First-principles data

AgCdGaTe3 in I-42d, Zn on Ga's site; the study of a defect (r2SCAN, against HSE06's band edges); defect formation energy E$_{f}$ (E$_{F}$ at midgap, most favorable chemical potentials): 0.08 eV
Zr3CoP2 in Pnma; r2SCAN meta-GGA; ΔE$_{f}$: -1.2 eV atom⁻¹
Ba3Al2P4 in Pnma; HSE06 with spin-orbit coupling; calculated bandgap energy: 2.0 eV
Ta$_{2}$As$_{4}$O$_{15}$ in P2$_{1}$, #4; r2SCAN meta-GGA; hole polaron level above the VBM: 2.85 eV; self-trapped hole (STH) binding energy: 1.244 eV
PtNi$_{4}$U in F$\bar{4}$3m, #216, (110) slab; r2SCAN meta-GGA (remark: on (110), O next to U, H to Ni and U, at a higher saddle than the lowest, with the bond at 1.32 Å); r2SCAN transition-state energy for H$_{2}$O dissociation: -0.397 eV
alpha2-GaTi$_{3}$, spin-unpolarized; r2SCAN meta-GGA; shear modulus: 59.4 GPa; modulus of elasticity: 154 GPa
La2In3Bi3 in Pmmm, (112) surface; RPBE; RPBE molecular adsorption energy of H$_{2}$O: -0.50 eV
BiSn$_{2}$In in I$\bar{4}$2d, #122; r2SCAN+rVV10; B$_{0}$: 39 GPa
NbTa$_{3}$C$_{4}$ in Cmmm, #65; r2SCAN meta-GGA; ΔE$_{f}$: -0.7 eV atom⁻¹
Ta$_{14}$Zr$_{21}$C$_{35}$O in R3, #146, spin-unpolarized; r2SCAN meta-GGA; ΔE$_{f}$: -0.9 eV atom⁻¹
Mo$_{2}$SeS$_{3}$ in P3m1, #156; HSE06+D3; calculated bandgap energy: 1.1 eV [experiment: Mo2SeS3 (alloy, P63/mmc): optical gap 1.79 eV (1 layer, photoluminescence)]
In$_{9}$Ag$_{2}$Sr$_{3}$ in Immm, #71; r2SCAN meta-GGA; calculated bandgap energy: 0.0 eV
HgP in C2/m, #12; HSE06 hybrid DFT; calculated bandgap energy: 0.5 eV
Co7Ni3 in Amm2, interstitial P; r2SCAN meta-GGA; lattice volume expansion due to a single phosphorus interstitial: 16.5 Å³; M$_{tot}$(host cell + one P atom) − M$_{tot}$(host cell): -1.73 Bohr magnetons
Al$_{4}$CdAs$_{4}$S in Cm, #8; the study of doping limits (r2SCAN, against HSE06's band edges); p-type pinning level E$_{pin}$ − E$_{VBM}$: 0.42 eV; n-type doping limit below the CBM: 0.79 eV; larger of the n-type and p-type doping limits: 0.79 eV
BiPd$_{2}$Ca$_{2}$ in Immm, #71; r2SCAN meta-GGA; net magnetization: 0.0 μB/atom
La3Al2Sn2 in Immm; r2SCAN meta-GGA; density ρ: 5.75 g/cm3; energy relative to competing phases: -5 meV per atom; cohesion energy: 4.41 eV atom⁻¹; DOS(E$_{F}$): 0.41 per eV per atom
BiInSe3 in R3m, (0001) surface; r2SCAN+rVV10 (remark: from the mean of two unlike faces); electron affinity (semilocal DFT): 4.94 eV; ionisation energy I at the semilocal level: 5.83 eV
TlLiTe$_{2}$ in I$\bar{4}$2d, #122; r2SCAN+rVV10; elongation of the Wulff polyhedron: 1.07; flatness of the Wulff polyhedron: 1; percentage of total facet area from the dominant form in the equilibrium morphology: 32 %; weighted surface energy γ̄ (Wulff shape): 0.38 J m-2; formation energy at a particle size of 5 nm: -0.415 eV atom⁻¹; degree of sphericity of the equilibrium crystal habit: 0.96
In$_{2}$NaPSe$_{2}$ in I$\bar{4}$m2, #119; r2SCAN+rVV10; atomic volume: 29 Å³/atom
Bi$_{3}$TeS$_{6}$ in P$\bar{1}$, #2; r2SCAN+rVV10; shear modulus: 12 GPa; modulus of elasticity: 30 GPa
thenardite-type cadmium orthosilicate; r2SCAN meta-GGA; ion-clamped dielectric constant (r²SCAN): 3.67
Sc5GaS4 in I4/m; r2SCAN+rVV10; elongation of the Wulff polyhedron: 1; flatness of the Wulff polyhedron: 1; weighted surface energy γ̄ (Wulff shape): 0.916 J m-2; formation energy at a particle size of 5 nm: -1.709 eV atom⁻¹; degree of sphericity of the equilibrium crystal habit: 0.83
MgAgF$_{3}$ in Pnma, #62; r2SCAN meta-GGA; density ρ: 5.28 g/cm3; energy relative to competing phases: -11 meV per atom; cohesion energy: 4.22 eV atom⁻¹
OsNb$_{5}$ in Cmmm, #65, (001) slab; r2SCAN meta-GGA; r2SCAN-calculated energy of nondissociative adsorption of N$_{2}$: -2.73 eV
GaCd$_{2}$CuSe$_{4}$ in I$\bar{4}$2m, #121; r2SCAN+rVV10; calculated bandgap energy: 0.5 eV
Pd$_{5}$MnS in P4/mmm, #123; r2SCAN meta-GGA; ΔE$_{f}$: -0.4 eV atom⁻¹
NbCuO$_{3}$ in C2/m, #12; r2SCAN meta-GGA; ion-clamped dielectric constant (r²SCAN): 5.78
VTiLiO$_{4}$ in P4$_{3}$, #78; r2SCAN+U; calculated bandgap energy: 1.3 eV
Pd$_{2}$Sr$_{2}$Sb in C2/c, #15, (20$\bar{1}$) slab; r2SCAN meta-GGA; E$_{surf}$: 0.8 J m-2
Fe6Ge2Si in P-62m, (11-21) surface; RPBE; RPBE-calculated oxygen adsorption energy ΔE_O*: -0.12 eV; RPBE-calculated carbon adsorption energy ΔE_C*: 1.91 eV; carbon adsorption energy minus oxygen adsorption energy calculated with the RPBE functional: 2.03 eV
ZnCd$_{3}$Se$_{4}$ in P$\bar{4}$3m, #215; r2SCAN+rVV10; hydrogenic donor binding energy: 14.7 meV; effective donor Bohr radius a$_{D}$: 49.6 angstrom; effective static dielectric constant seen by a point charge: 9.8